Mn2Pd5Ge [P4/mmm] / PBE / ρ_calc 9.82 g cm⁻³ / ΔE vs. competing phases 42 meV/atom / energy of cohesion 4.09 eV/atom / DOS at EF 0.26 per eV per atom
TiCoB3 [Imma] / r2SCAN / net magnetic moment μ 0.0 Bohr magnetons per atom
Mn2(BO3)(CO3) [P1] / r2SCAN / maximum on-site magnetic moment 4.04 μ_B / μ0M 0.00 T / E(lowest non-FM order) − E(FM) -2 meV per magnetic atom
Ta3N2 [P-31m] / the learned potential PET-MAD, at its own relaxed structure and not DFT's / V_atom (MLIP) 12.35 Å3/atom / energy of formation ΔEf from a machine-learned interatomic potential -1.086 eV/atom / MLIP-predicted energy above the convex hull of competing phases 51 meV/atom
ScCu4Be [P63mc] / r2SCAN / enthalpy of formation -0.2 eV/atom
Ni6Mn3Se4S4 [R3m], no spin / PBE / bulk modulus 114 GPa
CoMnFeRuO6 [R3] / r2SCAN+U / maximum on-site magnetic moment 3.94 μ_B / μ0M 0.00 T / E(lowest non-FM order) − E(FM) -15.5 meV per magnetic atom
CaMoO3 [Pnma], kelvin: 600 / PBEsol+DMFT on the frontier bands at 600 K, paramagnetic / band gap in the paramagnetic state (frontier-band DMFT) 0.0 eV / mass enhancement from frontier-band DMFT 4.9 / γ_DMFT per f.u. in the frontier-band model 32.1 mJ/(mol K²) / paramagnetic-state persistent on-site moment (one Cartesian component) from dynamical mean-field theory on the frontier bands 1.6 μ_B / instantaneous local magnetic moment along one axis from DMFT on the frontier bands 1.82 μ_B
SrCrO2 [P4/mmm] / r2SCAN+U+rVV10 / net magnetic moment μ 0.0 Bohr magnetons per atom
NaMnSb [P4/nmm] / r2SCAN / cell volume per atom 25 Å3/atom
Na2Fe11O17 [R-3m] / r2SCAN+U / ρ_calc 4.34 g cm⁻³ / ΔE vs. competing phases 28 meV/atom
Tl2MgSnS4 [I-42m] / r2SCAN / enthalpy of formation -0.8 eV/atom
LiAuF4 (lithium tetrafluoroaurate) [P42/m] / DD-r2SCANH with spin-orbit coupling / calculated band gap Eg 8.0 eV
Sr2PbS3 [P-3m1] / r2SCAN+rVV10 / net magnetic moment μ 0.0 Bohr magnetons per atom
GdPd7B2 [Fm-3m] / r2SCAN (remark: the magnetic order is undecided) / maximum on-site magnetic moment 7.03 μ_B / μ0M 0.57 T / unsigned degree of spin polarisation at EF 13 % / E(lowest non-FM order) − E(FM) 1 meV per magnetic atom
CsKBe2O3 [C2/m] / r2SCAN+rVV10 / enthalpy of formation -2.3 eV/atom
CsAlTeS [Ima2] / HSEsol / net magnetic moment μ 0.0 Bohr magnetons per atom
Zn4Ni2GeO8 [I4/mmm] / a study of an altermagnet's splitting in HSE06 (with PBEsol's k-mesh correction) (remark: from a coarse k-mesh) / average altermagnetic spin splitting (HSE06) 0.048 eV
Sb2TeSe2 [R3m] / r2SCAN+D4 / enthalpy of formation -0.2 eV/atom
AgGaSeS [P21/c] / PBE / calculated band gap Eg 0.8 eV [lab value: AgGaSeS (alloy, I-42d): band gap 2.33 eV (nanostructure, UV-vis absorption edge extrapolation)]
Na2PtH4 [I4/mmm] / HSE06 with spin-orbit coupling / Eg,dir − Eg (HSE06+SOC) 0.00 eV / HSE06 energy gap without minus with spin-orbit interaction 0.26 eV
MnPtO4 [Fdd2] / a test of r2SCAN+U's magnetic order (no splitting calculated) / average altermagnetic spin splitting (HSE06) 0.000 eV
Zr2RhIn8 [P4/mmm] / r2SCAN / net magnetic moment μ 0.0 Bohr magnetons per atom
NiOsO3(OH) [Pc] / r2SCAN+U / maximum on-site magnetic moment 1.65 μ_B / μ0M 0.00 T
AuAsTe [Pca21] / r2SCAN+D4 / net magnetic moment μ 0.0 Bohr magnetons per atom
BaY2TiO6 [P21] / r2SCAN / ρ_calc 4.92 g cm⁻³ / ΔE vs. competing phases 89 meV/atom / energy of cohesion 6.75 eV/atom
CoVO4 [Pnc2] / r2SCAN / ρ_calc 5.32 g cm⁻³ / ΔE vs. competing phases 36 meV/atom / energy of cohesion 5.41 eV/atom
NaGe3P3 [Pmc21] / r2SCAN / electronic contribution to the dielectric constant from r2SCAN 8.42
Co2As3P3 [R-3] / r2SCAN / enthalpy of formation -0.4 eV/atom
Ba2Bi2O7 [Imma] / DD-r2SCANH with spin-orbit coupling / difference between the lowest direct and fundamental band gaps (E_dir − Eg) in DD-r2SCANH 0.26 eV
BaCdH4 [Cc] / r2SCAN / enthalpy of formation -0.3 eV/atom
CeAsTe [Pnma] / r2SCAN / enthalpy of formation -1.4 eV/atom